First-principles data

According to DFT-HSE06, BeZn5SSe5 (space group Pm) has a theoretical lowest direct band-gap energy E_dir of 2.768 eV.
Experimentally, unstrained Au5Sn (R32) has a volume of 17.88 Å³/atom (diffraction). At the r2SCAN+D3(BJ)-ATM+SOC level, ζ′-Au5Sn (uniaxial strain ∥ [0001]: -0.75%) shows a volume of 18.0 Å3/atom.
According to DFT-HSE06, HgNa2S4Si (space group No. 121) has a ρ of 3.426 g/cc, an average nearest-neighbour interatomic distance of 2.337 Å, a lattice parameter along the a axis of 5.537 Å, a c-axis lattice parameter of 12.74 Å and a mean distance between the S site and its first-shell neighbors of 2.132 Å.
At the HISS level, Pb3ZnS4 (space group P4/mmm) shows a minimum optical phonon frequency ω_min at the Γ point (imaginary modes negative) of -153.9 cm^-1.
At the MACE-MPA-0 (machine-learned potential) level, AlN3Sc2 (space group No. 164) (under biaxial strain of -0.5% in the (0001) plane) shows a volume of 10.4 Å3/atom.
According to DFT-r2SCAN, LiAlSiSe4 (space group I-4) has an electron band mass of 0.84 mₑ.
According to DFT-r2SCAN, Ir5Si (space group Cmmm) has a Debye temperature from elastic constants of 375.2 K.
Measurements on unstrained Co2MnSn (Fm-3m) find a saturation moment per atom of 1.225 μB (polycrystal, 4.2 K, magnetisation at 70 kOe). According to r2SCAN+rVV10, Heusler Co2MnSn (under +1.12% shear between [110] and [001]) has a net magnetization of 1.30 μ_B/atom.
At the DFT (LDA) level, C4PtSi4Sn (space group No. 156) (under biaxial strain of +1.5% in the (11-20) plane) shows a DOS near EF (about ±0.2 eV) of 0.150 states/eV per atom.
According to DFT-HSE06, CaSr2 (space group No. 166) has a theoretical bandgap of 0.00 eV.
According to DFT (LDA), Au2BaLaSn2 (space group No. 164) (+1.5% [0001] uniaxial strain, lateral dimensions fixed) has a theoretical bandgap of 0.00 eV.
At the SevenNet-0 (machine-learned potential) level, BaSrGa2Al2 (space group P4mm) shows a minimum optical phonon frequency ω_min at the Γ point (imaginary modes negative) of 51.96 cm^-1.
At the PET-OMat-S (machine-learned potential) level, Cs2F5Mo (space group No. 123) (+1.5% equibiaxial strain in (001), other strain components zero) (remark: not the ground state; without LO-TO splitting) shows a highest-frequency Γ mode without LO–TO splitting of 498 cm^-1.
According to r2SCAN+D3(BJ), CdGeN2 (space group R3m) has a volume of 13.5 Å3/atom.
According to DFT-r2SCAN, B4P2AsSb (space group Amm2) has a lattice parameter along the a axis of 3.371 Å, a unit-cell edge length b of 6.753 Å, a c-axis lattice parameter of 9.604 Å, a ρ of 4.585 g/cc, an average nearest-neighbour interatomic distance of 2.024 Å and a shortest As nearest-neighbour distance of 2.076 Å.
At the DFT-PBEsol level, Sr4YSc7O16 (space group Pm) (at 2 GPa) (remark: without LO-TO splitting) shows a highest-frequency Γ mode without LO–TO splitting of 651 cm^-1.